First-principles data

MgMn2C (space group R3m) / rev-vdW-DF2 / electronic density of states near the Fermi level (within about 0.2 eV): 0.666 states/eV per atom / average Fermi velocity: 2.094 10⁵ m/s / spin polarization P close to the Fermi level: -24.26 % / largest on-site spin moment: 2.164 μB
Lu3AlTe6 (space group R-3) / r²SCAN / hole effective mass (harmonic mean over directions): 0.259 mₑ
Ag2ZnSiS4 (space group I-4) / HSE / cell length a: 5.714 angstrom / unit cell dimension c: 10.30 angstrom / calculated density: 4.319 g/cm³ / ⟨dNN⟩: 2.270 angstrom / shortest Zn–neighbor distance in the first coordination shell: 2.352 angstrom / longest center-to-vertex distance in the Zn coordination polyhedron: 2.352 angstrom [lab value: Ag2ZnSiS4 (monoclinic, Pc): density = 4.366 g/cm³ (calculated from X-ray cell)]
Nb6FeSb2 (space group P-62m, No. 189) / r²SCAN / elastic modulus C33: 245.3 GPa / elastic modulus C44: 66.38 GPa / ν_VRH: 0.329 / longitudinal sound speed in the polycrystalline material: 5.541 km/s / transverse acoustic velocity vT in polycrystalline form: 2.797 km/s / Debye temperature from elastic constants: 355.2 K
FeNiAl2 (space group P4/mmm) / GGA-PBEsol / E_f: -0.55 eV atom⁻¹ [lab value: AlFe0.5Ni0.5 (alloy, Pm-3m): formation enthalpy = -89 kJ/mol (high-temperature direct synthesis calorimetry)]
Ta5Rh (space group Cmmm, No. 65) / GGA-PBEsol / mean atomic volume: 16.9 A^3/atom
Zr4C3P (space group R-3m, No. 166) / WC / electronic density of states near the Fermi level (within about 0.2 eV): 0.174 states/eV per atom
wurtzite HgS (space group P6_3mc, No. 186) / AM05 / E_f: -0.28 eV atom⁻¹ [lab value: HgS (phase not stated): formation enthalpy = -58.2 kJ/mol (298 K)]
W3ReMn8 (space group P3m1, No. 156) / r²SCAN / E_f: 0.19 eV atom⁻¹
S8O (space group Pca21) / LDA / calculated direct band gap: 2.249 eV
Sc2CS (space group P-4m2) / rVV10 / electronic density of states near the Fermi level (within about 0.2 eV): 0.141 states/eV per atom
BaCdS2O8 (space group R-3, No. 148) / MACE-MPA-0 (machine-learned potential) / wavenumber of the lowest-lying optical phonon at the Brillouin zone centre (negative if imaginary): 67.66 cm^-1
BaSn3O4 (space group P-62c, No. 190) / GGA-PBEsol / me*: 0.50 mₑ
Ni3Te4 (space group C2/m, No. 12), using the Sn3Te4 cell parameters / GGA-PBEsol / electronic density of states near the Fermi level (within about 0.2 eV): 0.751 states/eV per atom
LiLuNiGe (space group F-43m, No. 216) / r²SCAN / hole effective mass (harmonic mean over directions): 0.268 mₑ / GH: 60.95 GPa / modulus of elasticity (Hill average): 153.4 GPa / elastic modulus C11: 174.0 GPa / elastic modulus C12: 71.86 GPa
Ga2TeSe2 (space group P1, No. 1), -2.4% biaxial strain parallel to (001) / r²SCAN / mean atomic volume: 26.5 A^3/atom [lab value: unstrained Ga2TeSe2 (I41md): volume = 28.26 Å³/atom (diffraction)]
Sr4Sn3Si (space group Pmm2), on the lattice of Sr4Ga3Si / r²SCAN / calculated bandgap: 0.00 eV
GaAlSe3 (space group Cmc21), -1% uniaxial strain along [001] / r²SCAN+D3(BJ) / hole effective mass (harmonic mean over directions): 0.682 mₑ / strain energy: 0.986 meV per atom / axial stress under uniaxial loading (tensile positive): -1.306 GPa
BaIrRhO6 (space group P-31m, No. 162) / LDA / electronic density of states near the Fermi level (within about 0.4 eV): 0.653 states/eV per atom / largest on-site spin moment: 0.002 μB
B8 AlAs, -1% biaxial strain parallel to (0001) / HSE / calculated bandgap: 0.00 eV [lab value: unstrained AlAs (zinc blende, F-43m): band gap = 2.15 eV (300 K, indirect)]
SnGeCSi5 (space group P222, No. 16), [001] axis strained uniaxially by +1.5% / GGA-PBEsol / electronic density of states near the Fermi level (within about 0.2 eV): 0.187 states/eV per atom / strain energy: 1.353 meV per atom / axial stress under uniaxial loading (tensile positive): 1.490 GPa
Eu4MgIn3 (space group R-3m, No. 166), using the Ca4MgIn3 cell parameters / PET-OMat-S (machine-learned potential) / GH: 17.18 GPa / modulus of elasticity (Hill average): 45.10 GPa / elastic modulus C11: 80.24 GPa / elastic modulus C12: 25.82 GPa / elastic modulus C13: 14.06 GPa / elastic modulus C33: 92.71 GPa
Sc5RhZn4 (space group P4/mmm, No. 123) / PET-OMAD-S (machine-learned potential) / mean atomic volume: 17.6 A^3/atom
MgAu2SiSe4 (space group I-42m) / GGA-PBEsol / calculated density: 6.452 g/cm³ / ⟨dNN⟩: 2.417 angstrom / cell length a: 5.845 angstrom / average nearest-neighbor distance at the 4-coordinate Au site: 2.576 angstrom
Sr2ScAuO6 (space group Fm-3m, No. 225) / r²SCAN / mean atomic volume: 13.0 A^3/atom
Ta2NbGa2 (space group P4/mbm, No. 127) / PET-OMat-S (machine-learned potential) / wavenumber of the lowest-lying optical phonon at the Brillouin zone centre (negative if imaginary): 67.41 cm^-1
Ba2Mn2O5 (space group P4/mmm) / WC (remark: not the ground state) / electronic density of states near the Fermi level (within about 0.2 eV): 0.251 states/eV per atom / spin polarization P close to the Fermi level: 62.45 % / largest on-site spin moment: 3.384 μB
Nb3Se4 (space group P63/m) / MN15-L / electronic density of states near the Fermi level (within about 0.4 eV): 0.434 states/eV per atom
La3LuNi4Sn2 (space group Amm2) / r²SCAN / mean atomic volume: 21.5 A^3/atom
Ti2Co4ZnAl (space group P4/mmm) / MACE-MPA-0 (machine-learned potential) / mean atomic volume: 12.4 A^3/atom
TiSe (space group Pnma, No. 62), [001] axis strained uniaxially by -1.6% / r²SCAN / electronic density of states near the Fermi level (within about 0.2 eV): 0.513 states/eV per atom / strain energy: 2.019 meV per atom / axial stress under uniaxial loading (tensile positive): -2.147 GPa
Cr2Cu4Al5In3 (space group C2, No. 5) / PBEsol+DMFT / largest paramagnetic-state d-shell local moment at long times: 2.917 μB / largest instantaneous d-shell magnetic moment: 3.267 μB